DFT results

ε-iron monosilicide [P2$_{1}$3] by r2SCANh -> maximum local magnetic moment 1.75 μ_B, spontaneous magnetization 0.00 T [measured: FeSi (phase not stated): saturation moment per atom = 0.1 μB (5 K, disordered alloy, per Fe atom, magnetisation measurements)]
Mn$_{5}$B$_{6}$ [Cmmm] by r2SCAN meta-GGA -> maximum local magnetic moment 2.43 μ_B, spontaneous magnetization 1.46 T, absolute spin polarisation at the Fermi level 23 %, FM stabilisation energy against the most favourable competing order 8 meV per magnetic atom
chromium(II) phosphate (Cr$_{3}$(PO$_{4}$)$_{2}$) [P2$_{1}$/c] by r2SCAN+U+rVV10 -> maximum local magnetic moment 3.15 μ_B, spontaneous magnetization 0.00 T, FM stabilisation energy against the most favourable competing order -22 meV per magnetic atom
Sr2HoIrO6 [#12] by r2SCAN meta-GGA (remark: 4f moments left out) -> maximum local magnetic moment 0.87 μ_B, spontaneous magnetization 0.17 T, absolute spin polarisation at the Fermi level 100 %, FM stabilisation energy against the most favourable competing order 29 meV per magnetic atom
CaZn$_{15}$V$_{16}$O$_{48}$ [P1] by r2SCAN+U (remark: the magnetic order is undecided) -> maximum local magnetic moment 0.81 μ_B, spontaneous magnetization 0.21 T, FM stabilisation energy against the most favourable competing order 0.0 meV per magnetic atom
Zn$_{2}$Mn$_{2}$Nb$_{2}$O$_{9}$ [P$\bar{3}$c1] by r2SCAN meta-GGA -> maximum local magnetic moment 4.10 μ_B, spontaneous magnetization 0.00 T, FM stabilisation energy against the most favourable competing order -56 meV per magnetic atom
Ni7GeC32O32 [R3] by r2SCAN+rVV10 (remark: the magnetic order is undecided) -> maximum local magnetic moment 0.17 μ_B, spontaneous magnetization 0.02 T
BaCu$_{4}$O$_{4}$ [P4/nbm] by r2SCAN meta-GGA (remark: the magnetic order is undecided) -> maximum local magnetic moment 0.37 μ_B, spontaneous magnetization 0.18 T, absolute spin polarisation at the Fermi level 95 %, FM stabilisation energy against the most favourable competing order 0.0 meV per magnetic atom
GdRhTe [Pnma] by r2SCAN meta-GGA (remark: the magnetic order is undecided) -> maximum local magnetic moment 7.04 μ_B, spontaneous magnetization 1.25 T, absolute spin polarisation at the Fermi level 70 %, FM stabilisation energy against the most favourable competing order 1 meV per magnetic atom
Sc$_{2}$Zr [C2/m] by r2SCAN+rVV10 (remark: the magnetic order is undecided) -> maximum local magnetic moment 0.23 μ_B, spontaneous magnetization 0.10 T, absolute spin polarisation at the Fermi level 29 %, FM stabilisation energy against the most favourable competing order 1 meV per magnetic atom
Ce$_{4}$AsS$_{3}$ [I4/mmm] by DFT (PBEsol) (remark: the magnetic order is undecided) -> maximum local magnetic moment 0.37 μ_B, spontaneous magnetization 0.00 T, absolute spin polarisation at the Fermi level 0.00 %, FM stabilisation energy against the most favourable competing order 0.0 meV per magnetic atom
Zr$_{6}$Rh$_{7}$Al$_{16}$ [Fm$\bar{3}$m] by r2SCAN meta-GGA (remark: the magnetic order is undecided) -> maximum local magnetic moment 0.17 μ_B, spontaneous magnetization 0.06 T, absolute spin polarisation at the Fermi level 9 %
InCrO$_{3}$ [R3c] by r2SCAN+rVV10 (remark: the magnetic order is undecided) -> maximum local magnetic moment 2.43 μ_B, spontaneous magnetization 0.64 T, FM stabilisation energy against the most favourable competing order -1 meV per magnetic atom [measured: InCrO3 (Pnma): ordered moment = 2.5 μB (for Cr, 1.5 K, neutron powder diffraction)]
Ca$_{8}$La$_{8}$Mn$_{7}$Fe$_{8}$ZrO$_{48}$ [P1] by HSE06 hybrid DFT (remark: the magnetic order is undecided) -> maximum local magnetic moment 3.98 μ_B, spontaneous magnetization 0.78 T
FeCd$_{15}$Sn$_{16}$As$_{24}$P$_{8}$ [P1] by r2SCAN+rVV10 -> maximum local magnetic moment 3.16 μ_B, spontaneous magnetization 0.00 T, FM stabilisation energy against the most favourable competing order -4 meV per magnetic atom
Mn$_{2}$Fe$_{3}$Al$_{4}$ [I4/mmm] by r2SCAN meta-GGA -> maximum local magnetic moment 2.93 μ_B, spontaneous magnetization 0.00 T, absolute spin polarisation at the Fermi level 0.00 %, FM stabilisation energy against the most favourable competing order -93 meV per magnetic atom
erbium nickelate (ErNiO$_{3}$) [P2$_{1}$/c] by r2SCAN+U (remark: 4f moments left out) -> maximum local magnetic moment 1.48 μ_B, spontaneous magnetization 0.22 T, FM stabilisation energy against the most favourable competing order 26 meV per magnetic atom
MgMnTi$_{2}$O$_{6}$ [R3] by r2SCAN meta-GGA -> maximum local magnetic moment 4.05 μ_B, spontaneous magnetization 0.00 T, FM stabilisation energy against the most favourable competing order -6 meV per magnetic atom
SmMnSi [P4/nmm] by r2SCAN meta-GGA (remark: 4f moments left out) -> maximum local magnetic moment 3.69 μ_B, spontaneous magnetization 0.00 T, absolute spin polarisation at the Fermi level 0.00 %, FM stabilisation energy against the most favourable competing order -180 meV per magnetic atom
GdRu$_{2}$Si$_{2}$ [I4/mmm] by r2SCAN meta-GGA (remark: the magnetic order is undecided) -> maximum local magnetic moment 7.10 μ_B, spontaneous magnetization 1.00 T, absolute spin polarisation at the Fermi level 13 %, FM stabilisation energy against the most favourable competing order 3 meV per magnetic atom [measured: ordered moment = 6.98 μB (tetragonal ThCr2Si2-type, for Gd, 5 K, neutron powder diffraction), saturation moment per atom = 1.4 μB (ThCr2Si2-type tetragonal, forced ferromagnetic, single crystal, 5 K, magnetization)]
La$_{5}$Pb$_{3}$ [P6$_{3}$/mcm] by r2SCAN+rVV10 -> maximum local magnetic moment 0.35 μ_B, spontaneous magnetization 0.12 T, absolute spin polarisation at the Fermi level 65 %, FM stabilisation energy against the most favourable competing order 17 meV per magnetic atom
Zn$_{26}$GaS$_{27}$ [F$\bar{4}$3m] by r2SCANh (remark: the magnetic order is undecided) -> maximum local magnetic moment 0.14 μ_B, spontaneous magnetization 0.01 T
Ti$_{2}$NbMo$_{2}$ [I4/mmm] by r2SCAN meta-GGA (remark: the magnetic order is undecided) -> maximum local magnetic moment 0.34 μ_B, spontaneous magnetization 0.12 T, absolute spin polarisation at the Fermi level 9 %, FM stabilisation energy against the most favourable competing order 0.0 meV per magnetic atom
CeIn$_{3}$ [Pm$\bar{3}$m] by r2SCAN meta-GGA -> maximum local magnetic moment 0.96 μ_B, spontaneous magnetization 0.00 T, absolute spin polarisation at the Fermi level 0.00 %, FM stabilisation energy against the most favourable competing order -10 meV per magnetic atom [measured: ordered moment = 0.65 μB (AuCu3 type, for Ce)]